First-principles data

monoclinic AlScO3 in C2/m, #12 by DFT-PBE => V/N 12 Å^3/atom; vs experimental value: AlScO3 (Pnma): volume = 9.30 Å³/atom (283 K, diffraction)